Relaxed structures from a DFT study of W on Zn's site in ZnS (F-43m)

They can include metastable forms and reference structures, such as a clean host or a free molecule. Learned potentials proposed many of the starting structures, and made any amorphous part.

A periodic cell (S27WZn26, charge +3, atomic moments summing to 0.9 μB), relaxed in r2SCAN with forces of up to 0.13 eV/Å left:
54
Lattice="-8.0852 0 8.0852 0 8.0852 8.0852 -8.0852 8.0852 0" pbc="T T T"
Zn -2.775 2.781 0.11
Zn -5.304 5.309 0.096
Zn -5.389 2.707 2.706
Zn -2.703 5.387 2.707
Zn -2.776 0.101 2.78
Zn -0.112 2.806 2.804
Zn -7.992 5.312 2.779
Zn -5.301 7.991 2.785
S -4.041 4.036 4.044
S -6.744 6.743 4.058
S -9.416 9.421 4.062
Zn -5.308 0.101 5.305
Zn -7.97 2.81 5.278
Zn -0.094 5.312 5.306
Zn -2.79 7.986 5.295
Zn -2.695 2.706 5.38
Zn -10.764 5.421 5.416
Zn -5.382 5.386 5.378
Zn -8.079 8.087 5.426
Zn -5.409 10.766 5.422
S -6.747 4.062 6.741
S -9.429 6.742 6.742
S -4.061 6.743 6.74
S -12.107 9.424 6.741
S -6.739 9.429 6.744
S -9.421 12.109 6.743
Zn -5.313 2.778 7.981
Zn -2.778 5.311 7.99
Zn -8.085 5.432 8.084
Zn -10.751 8.089 8.085
Zn -5.421 8.089 8.084
Zn -8.084 10.754 8.085
W -8.08 16.123 8.092
S -9.42 4.064 9.431
S -12.107 6.742 9.433
S -6.74 6.742 9.43
S -14.864 9.38 9.352
S -9.43 9.43 9.426
S -4.062 9.424 9.431
S -12.134 12.122 9.444
S -6.747 12.11 9.429
S -9.449 14.854 9.376
Zn -8.09 8.09 10.743
Zn -10.763 10.765 10.747
Zn -5.406 5.42 10.754
S -9.424 6.745 12.113
S -6.751 9.422 12.11
S -12.128 9.467 12.128
S -14.792 12.131 12.134
S -9.466 12.131 12.122
S -12.127 14.81 12.128
S -12.117 12.12 14.811
S -9.384 9.37 14.916
S -14.809 14.851 14.883

A periodic cell (S27WZn26, charge -1, atomic moments summing to 0.9 μB), relaxed in r2SCAN with forces of up to 0.28 eV/Å left:
54
Lattice="-8.0852 0 8.0852 0 8.0852 8.0852 -8.0852 8.0852 0" pbc="T T T"
Zn -2.785 2.789 0.072
Zn -2.732 5.4 2.682
S -4.053 4.028 4.037
S -6.75 6.737 4.021
S -9.44 9.419 4.033
Zn -8.008 2.804 5.286
Zn -2.699 2.692 5.386
Zn -5.405 5.404 5.358
Zn -8.081 8.082 5.382
Zn -2.083 7.449 6.002
S -6.723 4.055 6.736
S -9.439 6.73 6.734
S -12.138 9.42 6.73
S -6.731 9.412 6.736
S -9.435 12.111 6.737
S -4.093 6.634 6.795
Zn -8.093 5.393 8.08
Zn -10.792 8.082 8.092
Zn -5.384 8.08 8.08
Zn -13.506 10.745 8.094
Zn -8.09 10.763 8.08
Zn -5.474 13.539 8.066
Zn -10.796 13.415 8.167
S -9.408 14.88 9.331
S -9.434 4.052 9.45
S -12.152 6.737 9.424
S -6.737 6.723 9.435
S -14.89 9.348 9.367
S -9.437 9.414 9.439
S -4.057 9.43 9.442
S -6.753 12.115 9.422
S -12.143 12.05 9.472
Zn -8.107 13.543 10.697
Zn -10.756 16.132 10.746
Zn -13.463 8.147 10.797
Zn -8.093 8.081 10.786
Zn -16.16 10.746 10.752
Zn -5.405 10.784 10.766
Zn -13.479 13.451 10.778
Zn -10.828 10.698 10.865
S -9.446 12.19 12.047
S -9.377 6.632 12.077
S -6.73 9.43 12.112
S -14.781 12.053 12.117
S -12.141 14.818 12.119
S -12.087 9.319 12.171
Zn -13.39 10.699 13.432
Zn -16.092 13.416 13.46
Zn -10.79 13.467 13.47
Zn -13.511 16.133 13.499
S -9.745 9.824 14.497
S -12.204 12.187 14.816
S -14.925 14.881 14.851
W -8.476 8.433 15.785

A periodic cell (S27WZn26, charge -2, atomic moments summing to 3.1 μB), relaxed in r2SCAN:
54
Lattice="-8.0852 0 8.0852 0 8.0852 8.0852 -8.0852 8.0852 0" pbc="T T T"
Zn -2.744 2.733 0.027
Zn -10.707 8.089 2.644
Zn -5.412 2.736 2.68
Zn -0.012 2.744 2.737
Zn -5.344 8.077 2.752
S -4.044 4.081 4.024
S -6.747 6.75 4.037
S -9.446 9.466 4.065
Zn -2.802 8.049 5.296
Zn -2.698 2.756 5.399
Zn -5.385 5.456 5.386
Zn -8.079 8.114 5.386
Zn -7.781 2.29 5.821
S -6.708 4.218 6.734
S -9.44 6.766 6.733
S -12.092 9.402 6.652
S -6.722 9.465 6.733
S -9.427 12.179 6.737
S -4.031 6.74 6.752
Zn -6 2.111 7.555
W -8.013 0.451 7.958
Zn -8.073 5.448 8.083
Zn -10.784 8.137 8.075
Zn -5.383 8.101 8.081
Zn -8.089 10.823 8.078
Zn -10.778 13.504 8.186
S -12.137 12.082 9.349
S -9.427 4.066 9.421
S -12.131 6.761 9.414
S -9.437 9.469 9.428
S -6.742 12.176 9.42
S -9.345 14.9 9.368
S -6.719 6.758 9.452
S -4.055 9.446 9.458
S -14.733 9.495 9.701
Zn -10.776 5.419 10.741
Zn -13.387 13.428 10.698
Zn -8.087 8.128 10.759
Zn -10.765 10.941 10.781
Zn -8.165 13.495 10.797
S -9.437 6.752 12.101
S -6.676 9.396 12.076
S -12.124 9.5 12.098
S -14.812 12.193 12.128
S -12.035 14.774 12.061
S -9.306 12.05 12.191
Zn -10.686 13.422 13.418
Zn -13.401 16.09 13.381
Zn -8.064 5.445 13.485
Zn -13.459 10.836 13.455
S -9.762 9.476 14.703
S -12.132 12.188 14.817
S -14.805 14.859 14.778
Zn -13.509 13.535 16.123

A periodic cell (S27WZn26, charge -2, atomic moments summing to 3.1 μB), relaxed in r2SCAN with forces of up to 0.25 eV/Å left:
54
Lattice="-8.0852 0 8.0852 0 8.0852 8.0852 -8.0852 8.0852 0" pbc="T T T"
Zn -2.706 2.722 0.033
Zn -5.397 2.732 2.686
Zn -8.127 5.42 2.709
Zn -10.719 8.098 2.668
Zn -5.345 8.088 2.758
Zn -8.089 10.821 2.754
S -4.033 4.082 4.029
S -6.731 6.751 4.055
S -9.438 9.466 4.079
Zn -2.783 8.055 5.305
Zn -2.7 2.745 5.404
Zn -10.722 5.359 5.362
Zn -5.362 5.456 5.392
Zn -8.077 8.109 5.396
Zn -7.935 2.529 5.62
S -6.707 4.219 6.733
S -9.44 6.763 6.749
S -12.093 9.414 6.666
S -6.721 9.458 6.744
S -9.43 12.162 6.742
S -4.015 6.747 6.759
Zn -6.085 2.057 7.442
W -8.016 0.45 7.999
Zn -8.072 5.444 8.1
Zn -10.793 8.141 8.082
Zn -5.376 8.099 8.088
Zn -8.088 10.817 8.083
Zn -10.769 13.493 8.194
S -9.418 4.07 9.443
S -12.133 6.766 9.421
S -9.436 9.468 9.435
S -12.131 12.095 9.368
S -6.734 12.162 9.427
S -9.364 14.887 9.409
S -6.718 6.761 9.461
S -4.045 9.449 9.455
S -14.705 9.53 9.717
Zn -10.777 5.426 10.745
Zn -13.393 13.423 10.717
Zn -8.087 8.127 10.768
Zn -10.783 10.915 10.778
S -9.432 6.747 12.107
S -6.693 9.42 12.083
S -12.12 9.499 12.118
S -12.058 14.782 12.077
S -9.333 12.08 12.183
S -14.808 12.195 12.152
Zn -13.423 16.116 13.406
Zn -8.068 5.434 13.499
Zn -13.461 10.832 13.468
S -9.714 9.5 14.675
S -12.13 12.176 14.833
S -14.806 14.851 14.782
Zn -13.506 13.535 16.131

A periodic cell (S27WZn26, charge -2), relaxed in r2SCAN with forces of up to 0.24 eV/Å left:
54
Lattice="-8.0852 0 8.0852 0 8.0852 8.0852 -8.0852 8.0852 0" pbc="T T T"
Zn -2.815 2.785 0.04
Zn -2.646 0.013 2.641
Zn -5.425 2.786 2.688
Zn -0.054 2.787 2.792
Zn -5.384 8.121 2.77
S -4.052 4.108 4.038
S -6.752 6.758 4.052
S -9.466 9.474 4.078
Zn -2.701 2.786 5.402
Zn -5.437 5.426 5.426
Zn -8.095 8.11 5.389
Zn -2.799 8.108 5.361
Zn -7.649 2.026 5.917
S -12.043 9.384 6.633
S -6.715 4.118 6.737
S -9.428 6.741 6.742
S -4.061 6.753 6.746
S -6.735 9.469 6.731
S -9.417 12.202 6.732
Zn -5.941 1.967 7.594
W -7.95 0.258 7.927
Zn -8.06 5.375 8.055
Zn -10.764 8.124 8.074
Zn -5.397 8.107 8.088
Zn -8.089 10.834 8.075
Zn -10.792 13.516 8.169
S -12.133 12.075 9.328
S -9.337 14.945 9.334
S -9.466 4.08 9.449
S -6.745 6.739 9.427
S -12.149 6.797 9.429
S -9.426 9.471 9.415
S -6.748 12.205 9.404
S -4.088 9.473 9.464
S -14.828 9.518 9.679
Zn -8.086 8.123 10.746
Zn -13.399 13.42 10.658
Zn -10.793 5.464 10.778
Zn -10.75 10.957 10.759
Zn -8.171 13.516 10.79
S -6.657 9.391 12.033
S -12.013 14.74 12.013
S -9.444 6.799 12.133
S -12.12 9.523 12.104
S -9.311 12.066 12.149
S -14.808 12.207 12.134
Zn -13.325 16.108 13.298
Zn -10.66 13.419 13.396
Zn -8.054 5.467 13.488
Zn -13.474 10.833 13.461
S -14.749 14.935 14.722
S -9.709 9.506 14.814
S -12.148 12.212 14.796
Zn -13.513 13.559 16.117

A periodic cell (S27WZn26, charge -2, atomic moments summing to 1.6 μB), relaxed in r2SCAN with forces of up to 0.12 eV/Å left:
54
Lattice="-8.0852 0 8.0852 0 8.0852 8.0852 -8.0852 8.0852 0" pbc="T T T"
Zn -5.411 2.744 2.679
Zn -5.352 8.069 2.77
S -4.04 4.084 4.025
S -6.756 6.742 4.041
S -9.444 9.464 4.051
Zn -2.82 8.036 5.316
Zn -2.69 2.755 5.393
Zn -5.391 5.451 5.387
Zn -8.087 8.11 5.383
Zn -7.766 2.28 5.854
S -6.692 4.216 6.748
S -9.442 6.763 6.737
S -12.078 9.41 6.651
S -6.728 9.461 6.733
S -9.425 12.178 6.742
S -4.042 6.729 6.764
Zn -6.011 2.074 7.55
W -8.002 0.412 7.912
Zn -8.064 5.445 8.077
Zn -10.783 8.143 8.077
Zn -5.386 8.102 8.086
Zn -8.087 10.825 8.084
Zn -2.78 10.847 8.09
Zn -10.769 13.506 8.196
S -12.133 12.081 9.349
S -9.327 14.932 9.339
S -9.422 4.047 9.413
S -12.125 6.765 9.422
S -9.432 9.47 9.434
S -6.743 12.187 9.418
S -6.724 6.759 9.457
S -4.051 9.455 9.451
S -14.766 9.442 9.673
Zn -10.767 5.414 10.746
Zn -13.384 13.43 10.69
Zn -10.713 16.153 10.72
Zn -8.08 8.136 10.774
Zn -16.166 10.831 10.832
Zn -10.757 10.946 10.779
Zn -8.18 13.507 10.783
S -9.436 6.756 12.11
S -6.668 9.411 12.079
S -12.117 9.496 12.097
S -14.81 12.198 12.132
S -12.039 14.778 12.057
S -9.305 12.057 12.186
Zn -10.68 13.429 13.406
Zn -13.39 16.095 13.381
Zn -8.06 5.452 13.508
Zn -13.467 10.82 13.45
S -9.755 9.461 14.716
S -12.149 12.203 14.799
S -14.817 14.91 14.793
Zn -13.519 13.558 16.127

A periodic cell (S27WZn26, charge -2, atomic moments summing to 3.1 μB), relaxed in r2SCAN:
54
Lattice="-8.0852 0 8.0852 0 8.0852 8.0852 -8.0852 8.0852 0" pbc="T T T"
Zn -2.277 2.277 0.272
Zn -0.546 2.065 2.07
S -4.051 4.061 4.03
S -6.742 6.744 4.026
S -9.517 9.379 4.08
Zn -2.684 2.733 5.384
Zn -5.408 5.407 5.382
Zn -8.089 8.11 5.377
S -6.737 4.047 6.723
S -9.429 6.736 6.72
S -4.051 6.744 6.723
S -12.101 9.439 6.716
S -6.737 9.445 6.723
S -9.428 12.152 6.737
Zn -5.339 2.725 8.059
Zn -8.08 5.415 8.088
Zn -2.689 5.415 8.089
Zn -10.78 8.084 8.082
Zn -5.408 8.103 8.075
Zn -8.086 10.796 8.075
W -8.262 0.364 8.182
S -12.122 6.723 9.418
S -6.719 6.735 9.44
S -9.435 9.44 9.436
S -12.133 12.172 9.432
S -6.742 12.155 9.416
S -9.423 4.182 9.454
S -4.095 9.375 9.483
S -14.565 9.464 9.478
S -9.499 14.809 9.469
Zn -5.399 10.804 10.747
Zn -8.111 13.513 10.743
Zn -10.768 5.431 10.776
Zn -13.413 8.07 10.801
Zn -8.085 8.083 10.78
Zn -10.803 10.81 10.775
Zn -13.562 13.409 10.861
Zn -10.879 16.08 10.855
S -9.404 6.714 12.132
S -6.707 9.429 12.101
S -12.144 9.475 12.123
S -14.898 12.053 12.113
S -9.444 12.17 12.102
S -12.199 14.752 12.215
Zn -10.838 8.045 13.368
Zn -8.053 10.825 13.385
Zn -13.463 10.914 13.481
Zn -16.059 13.475 13.474
Zn -13.531 16.154 13.54
Zn -10.832 13.403 13.557
S -9.498 9.465 14.486
S -12.051 12.021 14.94
S -14.881 14.874 14.906
Zn -13.445 13.472 16.079

A periodic cell (S64WZn63, charge +2, atomic moments summing to 1.7 μB), relaxed in r2SCAN:
128
Lattice="-10.7802 0 10.7802 0 10.7802 10.7802 -10.7802 10.7802 0" pbc="T T T"
Zn -5.39 5.391 0.011
Zn -2.763 2.764 0.07
Zn -8.018 8.02 0.066
Zn -5.404 2.707 2.705
Zn -8.076 5.381 2.704
Zn -2.707 5.406 2.705
Zn -5.38 8.078 2.705
Zn -2.765 0.07 2.764
Zn -0.07 2.764 2.762
Zn -10.714 8.019 2.762
Zn -8.021 10.717 2.759
S -4.042 4.041 4.042
S -6.738 6.737 4.043
S -9.436 9.436 4.056
S -12.124 12.124 4.058
Zn -5.391 0.012 5.39
Zn -8.076 2.707 5.377
Zn -2.706 2.707 5.403
Zn -10.769 5.391 5.39
Zn -5.391 5.391 5.39
Zn -0.012 5.391 5.39
Zn -13.473 8.088 5.403
Zn -8.076 8.078 5.401
Zn -2.706 8.078 5.379
Zn -10.78 10.781 5.424
Zn -5.39 10.77 5.39
Zn -8.088 13.473 5.402
S -6.739 4.041 6.738
S -9.434 6.737 6.736
S -4.043 6.737 6.738
S -12.13 9.429 6.742
S -6.737 9.432 6.737
S -14.824 12.126 6.737
S -9.431 12.128 6.743
S -12.127 14.822 6.738
Zn -8.017 0.07 8.016
Zn -10.711 2.764 8.018
Zn -0.067 8.019 8.017
Zn -2.761 10.716 8.02
Zn -5.378 2.707 8.075
Zn -13.474 5.403 8.087
Zn -8.076 5.406 8.074
Zn -2.705 5.381 8.075
Zn -16.158 8.088 8.088
Zn -10.777 8.088 8.087
Zn -5.402 8.078 8.075
Zn -13.473 10.785 8.087
Zn -8.088 10.777 8.087
Zn -10.785 13.473 8.087
Zn -5.403 13.474 8.087
Zn -8.088 16.158 8.088
S -9.436 4.057 9.435
S -12.13 6.741 9.431
S -6.737 6.737 9.433
S -14.818 9.429 9.431
S -9.433 9.431 9.432
S -4.057 9.435 9.435
S -17.503 12.124 9.436
S -12.127 12.126 9.433
S -6.743 12.128 9.431
S -14.823 14.823 9.433
S -9.431 14.816 9.431
S -12.124 17.503 9.436
Zn -8.018 2.765 10.71
Zn -2.764 8.019 10.713
Zn -10.781 5.425 10.78
Zn -5.391 5.391 10.768
Zn -13.473 8.088 10.784
Zn -8.088 8.088 10.776
Zn -16.137 10.781 10.78
Zn -10.781 10.78 10.78
Zn -5.424 10.781 10.78
Zn -13.473 13.473 10.776
Zn -8.088 13.474 10.784
Zn -10.781 16.138 10.78
W -10.779 21.545 10.782
S -12.126 4.058 12.126
S -14.825 6.737 12.127
S -9.431 6.741 12.13
S -17.504 9.436 12.125
S -12.128 9.431 12.128
S -6.742 9.429 12.129
S -20.238 12.107 12.101
S -14.818 12.128 12.13
S -9.433 12.126 12.127
S -4.058 12.124 12.125
S -17.517 14.822 12.134
S -12.13 14.816 12.129
S -6.738 14.823 12.127
S -14.824 17.514 12.133
S -9.436 17.503 12.124
S -12.115 20.229 12.113
Zn -8.088 5.404 13.473
Zn -10.785 8.088 13.472
Zn -5.404 8.088 13.472
Zn -13.473 10.777 13.473
Zn -8.088 10.785 13.472
Zn -16.158 13.473 13.473
Zn -10.776 13.473 13.473
Zn -13.473 16.158 13.473
S -12.128 6.737 14.824
S -14.824 9.432 14.823
S -9.431 9.429 14.818
S -17.518 12.133 14.824
S -12.13 12.128 14.818
S -6.738 12.126 14.823
S -20.207 14.822 14.824
S -14.824 14.822 14.823
S -9.434 14.823 14.822
S -17.518 17.516 14.823
S -12.134 17.514 14.824
S -14.825 20.205 14.825
Zn -10.781 10.781 16.136
Zn -8.088 8.088 16.157
Zn -13.474 13.474 16.157
Zn -16.171 16.171 16.17
S -12.125 9.436 17.504
S -14.824 12.133 17.517
S -9.436 12.124 17.503
S -17.518 14.822 17.517
S -12.135 14.822 17.517
S -20.207 17.514 17.517
S -14.823 17.516 17.517
S -17.516 20.205 17.516
S -12.101 12.103 20.241
S -14.824 14.822 20.207
S -17.517 17.514 20.207
S -20.227 20.229 20.227

A periodic cell (S64WZn63), relaxed in r2SCAN:
128
Lattice="-10.7802 0 10.7802 0 10.7802 10.7802 -10.7802 10.7802 0" pbc="T T T"
Zn -5.391 5.391 0.002
Zn -5.39 2.696 2.695
Zn -8.086 5.391 2.694
Zn -2.696 5.39 2.696
Zn -5.391 8.085 2.695
S -4.043 4.04 4.043
S -6.738 6.735 4.043
S -9.433 9.431 4.043
S -12.128 12.127 4.043
Zn -5.391 0.001 5.391
Zn -8.086 2.695 5.391
Zn -2.695 2.695 5.39
Zn -10.779 5.391 5.39
Zn -5.391 5.39 5.39
Zn -0.002 5.391 5.391
Zn -13.476 8.087 5.393
Zn -8.085 8.086 5.389
Zn -2.695 8.085 5.391
Zn -10.781 10.782 5.389
Zn -5.391 10.779 5.39
Zn -8.086 13.477 5.394
S -6.738 4.04 6.738
S -9.432 6.736 6.737
S -4.043 6.735 6.738
S -12.127 9.431 6.739
S -6.738 9.431 6.738
S -14.823 12.126 6.738
S -9.432 12.125 6.739
S -12.127 14.821 6.739
Zn -5.391 2.695 8.086
Zn -13.476 5.395 8.085
Zn -8.085 5.39 8.085
Zn -2.694 5.391 8.086
Zn -16.168 8.087 8.085
Zn -10.78 8.085 8.085
Zn -5.389 8.086 8.085
Zn -13.476 10.781 8.085
Zn -8.086 10.78 8.086
Zn -10.781 13.475 8.085
Zn -5.395 13.477 8.086
Zn -8.086 16.168 8.086
S -9.432 4.04 9.432
S -12.128 6.736 9.434
S -6.737 6.736 9.433
S -14.823 9.431 9.434
S -9.433 9.43 9.433
S -4.042 9.431 9.433
S -17.519 12.126 9.433
S -12.128 12.125 9.433
S -6.738 12.125 9.433
S -14.822 14.821 9.434
S -9.433 14.82 9.434
S -12.127 17.517 9.433
W -10.779 0.004 10.777
Zn -10.78 5.389 10.78
Zn -5.39 5.391 10.779
Zn -18.854 8.074 10.777
Zn -13.476 8.085 10.781
Zn -8.085 8.085 10.78
Zn -16.172 10.782 10.779
Zn -10.78 10.781 10.78
Zn -5.389 10.781 10.781
Zn -18.854 13.487 10.784
Zn -13.476 13.475 10.78
Zn -8.086 13.475 10.781
Zn -10.781 16.172 10.78
Zn -13.486 18.855 10.784
S -12.128 4.042 12.128
S -14.823 6.736 12.128
S -9.433 6.736 12.128
S -17.517 9.431 12.128
S -12.127 9.43 12.128
S -6.738 9.431 12.127
S -20.214 12.124 12.13
S -14.823 12.125 12.128
S -9.433 12.125 12.128
S -4.042 12.126 12.128
S -17.514 14.826 12.132
S -12.127 14.82 12.128
S -6.738 14.821 12.128
S -14.828 17.512 12.132
S -9.433 17.517 12.127
S -12.122 20.216 12.123
Zn -10.778 2.709 13.489
Zn -8.085 5.395 13.476
Zn -10.781 8.085 13.476
Zn -5.393 8.086 13.476
Zn -18.85 10.782 13.49
Zn -13.475 10.78 13.475
Zn -8.085 10.781 13.476
Zn -16.167 13.477 13.474
Zn -10.781 13.475 13.475
Zn -13.476 16.168 13.475
Zn -10.783 18.854 13.487
Zn -13.486 21.557 13.486
S -12.128 6.736 14.824
S -14.823 9.431 14.823
S -9.434 9.431 14.823
S -17.513 12.135 14.828
S -12.128 12.125 14.823
S -6.737 12.126 14.823
S -20.208 14.827 14.828
S -14.823 14.822 14.823
S -9.433 14.821 14.822
S -17.518 17.517 14.824
S -12.134 17.512 14.828
S -14.828 20.21 14.828
Zn -8.085 8.087 16.168
Zn -10.78 10.782 16.172
Zn -13.475 13.477 16.166
Zn -16.171 16.172 16.171
S -12.128 9.431 17.518
S -14.828 12.136 17.513
S -9.433 12.126 17.519
S -17.518 14.822 17.518
S -12.134 14.826 17.513
S -20.208 17.512 17.514
S -14.824 17.517 17.518
S -17.514 20.21 17.514
Zn -13.492 10.783 18.849
Zn -10.778 8.075 18.854
Zn -10.785 13.489 18.852
Zn -18.856 21.556 18.856
S -12.131 12.126 20.213
S -14.829 14.827 20.208
S -17.514 17.512 20.208
S -20.219 20.214 20.219
Zn -13.49 13.49 21.558

A periodic cell (S64WZn63, charge -2, atomic moments summing to 3.1 μB), relaxed in r2SCAN:
128
Lattice="-10.7802 0 10.7802 0 10.7802 10.7802 -10.7802 10.7802 0" pbc="T T T"
Zn -10.797 13.477 2.736
Zn -8.022 10.726 2.788
S -4.042 4.044 4.042
S -6.74 6.731 4.039
S -9.441 9.401 4.07
S -12.152 12.121 4.069
Zn -5.394 5.386 5.39
Zn -8.095 8.073 5.399
Zn -2.692 8.076 5.383
Zn -10.782 10.779 5.389
Zn -13.485 13.471 5.399
S -6.74 4.048 6.737
S -9.446 6.743 6.721
S -4.042 6.73 6.735
S -12.13 9.425 6.741
S -6.739 9.426 6.739
S -14.828 12.122 6.739
S -9.431 12.124 6.741
S -12.13 14.822 6.743
Zn -2.818 10.701 7.989
Zn -5.396 2.701 8.092
Zn -8.072 5.445 8.076
Zn -10.785 8.069 8.089
Zn -5.405 8.065 8.095
Zn -13.48 10.775 8.084
Zn -8.085 10.775 8.087
Zn -10.782 13.472 8.085
Zn -13.478 16.171 8.099
Zn -10.471 2.247 8.537
S -9.408 4.203 9.413
S -12.142 6.739 9.435
S -14.825 9.424 9.431
S -9.434 9.425 9.436
S -4.074 9.395 9.44
S -17.478 12.069 9.371
S -12.131 12.123 9.435
S -6.736 12.125 9.432
S -14.823 14.824 9.436
S -9.429 14.819 9.429
S -12.125 17.519 9.433
S -6.718 6.739 9.452
Zn -8.689 2.11 10.278
W -10.704 0.415 10.654
Zn -10.771 5.404 10.783
Zn -13.478 8.083 10.772
Zn -8.089 8.066 10.786
Zn -16.179 10.786 10.782
Zn -10.78 10.777 10.779
Zn -5.389 10.775 10.783
Zn -13.489 13.476 10.784
Zn -8.085 13.472 10.78
Zn -2.739 13.481 10.816
Zn -16.209 16.125 10.845
Zn -10.781 16.174 10.779
Zn -13.44 18.898 10.809
S -12.122 4.035 12.127
S -14.823 6.734 12.13
S -17.516 9.418 12.127
S -12.127 9.429 12.127
S -6.736 9.419 12.133
S -14.826 12.124 12.131
S -9.433 12.121 12.131
S -17.563 14.749 12.061
S -12.126 14.819 12.127
S -6.743 14.822 12.129
S -14.806 17.514 12.121
S -9.436 17.522 12.122
S -12.065 20.271 12.07
S -9.426 6.737 12.151
S -4.071 12.118 12.156
S -20.116 12.14 12.411
Zn -16.211 13.529 13.436
Zn -18.812 16.099 13.418
Zn -10.81 18.894 13.449
Zn -13.427 21.547 13.429
Zn -13.465 5.38 13.46
Zn -16.171 8.082 13.469
Zn -10.772 8.081 13.475
Zn -13.48 10.788 13.473
Zn -8.08 10.772 13.477
Zn -10.784 13.475 13.483
Zn -5.401 13.472 13.487
Zn -13.484 16.171 13.488
Zn -8.103 16.174 13.471
Zn -16.155 18.846 13.474
S -12.13 6.729 14.817
S -14.822 9.423 14.819
S -9.427 9.421 14.82
S -12.133 12.124 14.82
S -6.739 12.12 14.829
S -20.21 14.846 14.842
S -14.805 14.803 14.824
S -9.437 14.824 14.822
S -17.507 17.491 14.806
S -12.116 17.504 14.823
S -14.793 20.2 14.801
S -17.487 12.143 14.85
Zn -18.852 18.832 16.144
Zn -16.142 21.542 16.144
Zn -16.176 10.783 16.161
Zn -10.784 10.78 16.163
Zn -18.868 13.481 16.159
Zn -13.427 13.517 16.219
Zn -8.094 13.479 16.172
Zn -10.829 16.12 16.22
Zn -21.553 16.175 16.174
Zn -16.149 16.16 16.156
Zn -13.469 18.846 16.163
S -12.131 9.414 17.505
S -14.863 12.143 17.474
S -9.383 12.067 17.464
S -17.516 14.825 17.515
S -20.211 17.513 17.514
S -14.788 17.482 17.518
S -17.461 20.151 17.462
S -12.038 14.727 17.59
Zn -13.407 16.096 18.834
Zn -18.825 21.478 18.812
Zn -16.161 13.483 18.866
Zn -18.858 16.175 18.857
Zn -16.14 18.831 18.851
Zn -21.544 18.878 18.88
S -12.466 12.131 20.098
S -14.845 14.847 20.217
S -17.519 17.52 20.209
S -20.198 20.2 20.183
Zn -18.891 18.887 21.536
Zn -16.18 16.183 21.551

A periodic cell (S64WZn63, charge -1, atomic moments summing to 0.6 μB), relaxed in r2SCAN:
128
Lattice="-10.7802 0 10.7802 0 10.7802 10.7802 -10.7802 10.7802 0" pbc="T T T"
S -4.041 4.036 4.043
S -6.737 6.731 4.043
S -9.428 9.427 4.044
S -12.128 12.126 4.043
Zn -5.39 5.387 5.39
Zn -8.09 8.088 5.386
Zn -2.69 8.083 5.392
Zn -10.778 10.777 5.375
Zn -13.467 13.469 5.386
S -6.737 4.036 6.739
S -9.43 6.729 6.739
S -4.041 6.73 6.739
S -12.125 9.429 6.739
S -6.734 9.426 6.738
S -14.822 12.126 6.739
S -9.433 12.122 6.738
S -12.126 14.822 6.741
Zn -2.731 10.753 8.047
Zn -13.477 5.392 8.083
Zn -8.092 5.377 8.094
Zn -10.78 8.08 8.082
Zn -5.387 8.084 8.091
Zn -13.477 10.777 8.084
Zn -8.081 10.78 8.082
Zn -16.176 13.468 8.095
Zn -10.777 13.475 8.085
Zn -13.463 16.182 8.098
S -9.425 4.026 9.439
S -12.124 6.732 9.437
S -6.737 6.729 9.433
S -14.821 9.43 9.436
S -9.432 9.428 9.433
S -4.045 9.418 9.437
S -17.519 12.126 9.433
S -12.126 12.123 9.434
S -6.735 12.122 9.434
S -14.82 14.822 9.434
S -9.433 14.819 9.435
S -12.124 17.523 9.437
Zn -10.779 5.369 10.78
Zn -13.478 8.08 10.781
Zn -8.083 8.081 10.78
Zn -16.187 10.777 10.783
Zn -10.78 10.778 10.78
Zn -5.376 10.779 10.781
Zn -18.868 13.451 10.82
Zn -13.476 13.475 10.783
Zn -8.083 13.476 10.779
Zn -2.723 13.493 10.78
Zn -16.168 16.17 10.788
Zn -10.778 16.186 10.782
Zn -13.45 18.883 10.816
S -12.121 4.027 12.135
S -14.822 6.729 12.13
S -9.434 6.733 12.126
S -17.517 9.427 12.133
S -12.127 9.429 12.128
S -6.738 9.428 12.127
S -20.217 12.087 12.126
S -14.823 12.122 12.127
S -9.432 12.123 12.128
S -4.04 12.119 12.136
S -17.512 14.826 12.134
S -12.125 14.819 12.127
S -6.738 14.821 12.128
S -14.826 17.512 12.132
S -9.434 17.523 12.126
S -12.08 20.249 12.094
Zn -13.466 5.377 13.468
Zn -16.175 8.088 13.47
Zn -10.78 8.081 13.477
Zn -18.861 10.795 13.481
Zn -13.479 10.78 13.479
Zn -8.082 10.778 13.478
Zn -21.522 13.452 13.475
Zn -16.169 13.476 13.479
Zn -10.781 13.476 13.477
Zn -5.384 13.468 13.468
Zn -18.863 16.171 13.477
Zn -13.474 16.172 13.477
Zn -8.096 16.181 13.464
Zn -16.166 18.865 13.477
Zn -10.804 18.884 13.461
Zn -13.449 21.523 13.464
S -12.127 6.729 14.822
S -14.822 9.427 14.826
S -9.433 9.428 14.822
S -17.504 12.14 14.836
S -12.126 12.122 14.824
S -6.736 12.125 14.823
S -20.205 14.827 14.83
S -14.821 14.824 14.822
S -9.432 14.821 14.822
S -17.517 17.518 14.824
S -12.136 17.512 14.828
S -14.826 20.212 14.828
Zn -16.175 10.785 16.166
Zn -10.779 10.779 16.182
Zn -18.861 13.476 16.172
Zn -13.477 13.477 16.17
Zn -8.09 13.469 16.174
Zn -21.553 16.17 16.173
Zn -16.17 16.17 16.171
Zn -10.787 16.177 16.162
Zn -18.863 18.865 16.175
Zn -13.476 18.863 16.168
Zn -16.17 21.555 16.171
S -12.123 9.418 17.513
S -14.843 12.136 17.498
S -9.423 12.12 17.517
S -17.519 14.825 17.52
S -12.135 14.839 17.501
S -20.207 17.512 17.515
S -14.823 17.517 17.518
S -17.513 20.213 17.515
Zn -10.777 13.493 18.834
Zn -16.17 13.477 18.863
Zn -18.863 16.172 18.867
Zn -21.526 18.882 18.89
Zn -16.172 18.864 18.864
Zn -18.879 21.524 18.89
S -12.237 12.206 20.1
S -14.84 14.839 20.206
S -17.513 17.513 20.204
S -20.249 20.25 20.259
W -10.872 10.905 21.468
Zn -18.881 18.885 21.536
Zn -16.179 16.178 21.553
